Simulation summary

compound; symmetry; system; functional; depth of the valence band maximum below the vacuum level from DD-RSH-CAM [eV]; electron affinity (EA) from the DD-RSH-CAM hybrid functional [eV]; measured
NaAs4O6Cl(112); Cm, No. 8; -; DD-RSH-CAM, with the vacuum from r2SCAN+rVV10; 7.60; 1.71; -
BN(0001); P-6m2, No. 187; -; DD-RSH-CAM, with the vacuum from r2SCAN+rVV10; 7.24; 0.32; BN (cubic, F-43m): electron affinity -0.3 eV
PbAsO3Cl(0001); R-3, No. 148; -; DD-RSH-CAM, with the vacuum from r2SCAN+rVV10; 8.59; 3.21; -
ZnTe(110); -; -; DD-RSH-CAM, with the vacuum from r2SCAN+rVV10; 5.84; 3.06; "ionisation energy 5.76 eV ((110) face); ZnTe (cubic, F-43m): electron affinity 3.5 eV"
LiTl3Cl6(110); Fm-3m, No. 225; -; DD-RSH-CAM, with the vacuum from r2SCAN+rVV10; 8.92; 4.92; -
Sn2GeS6(0001); P-31m, No. 162; against: Si; DD-RSH-CAM, with the vacuum from r2SCAN+rVV10; 7.37; 4.99; -
KAc3P2Te2(0001); R-3m, No. 166; -; DD-RSH-CAM, with the vacuum from r2SCAN+rVV10; 2.72; 1.48; -
Mg3MoO6(11-20); R3, No. 146; -; DD-RSH-CAM, with the vacuum from r2SCAN+rVV10; 9.41; 4.31; -
Li4TiS4(001); I222, No. 23; against: water; DD-RSH-CAM, with the vacuum from r2SCAN+rVV10; 8.51; 5.37; -
Th2COF2; P2/m; (001) surface; DD-RSH-CAM, with the vacuum from r2SCAN+rVV10; 3.65; 0.90; -
TlCuBeSe2; Cmme; (010) surface; DD-RSH-CAM, with the vacuum from r2SCAN+rVV10; 4.21; 2.39; -
tetragonal BiOBr(001); -; -; DD-RSH-CAM, with the vacuum from r2SCAN+rVV10; 7.79; 4.43; BiOBr (P4/nmm): ionisation energy 5.94 eV (as-prepared powder, UPS)
AgCuAl2Te4(001); P-4m2, No. 115; -; DD-RSH-CAM, with the vacuum from r2SCAN+rVV10; 4.95; 2.94; -
InSbO4(011); P21/c, No. 14; -; DD-RSH-CAM, with the vacuum from r2SCAN+rVV10; 9.99; 5.89; -
Rb3Ag3As2(0001); R-3m, No. 166; -; DD-RSH-CAM, with the vacuum from r2SCAN+rVV10; 2.93; 0.68; -
GaAlS3; R-3m; (0001) surface; DD-RSH-CAM, with the vacuum from r2SCAN+rVV10; 8.18; 4.96; -
Tl2Cu2SiS4; Ibam; (001) surface; DD-RSH-CAM, with the vacuum from r2SCAN+rVV10; 4.49; 2.37; -
MgIn2Se4; I-4; (100) surface; DD-RSH-CAM, with the vacuum from r2SCAN+rVV10; 7.44; 4.63; -
PbSnF8(010); Cmmm, No. 65; -; DD-RSH-CAM, with the vacuum from r2SCAN+rVV10; 15.01; 7.39; -
Cu2Al2SeS3(100); Pm, No. 6; against: water; DD-RSH-CAM, with the vacuum from r2SCAN+rVV10; 5.87; 2.93; -
Rb4In2O3(110); C2/m, No. 12; -; DD-RSH-CAM, with the vacuum from r2SCAN+rVV10; 2.28; 0.23; -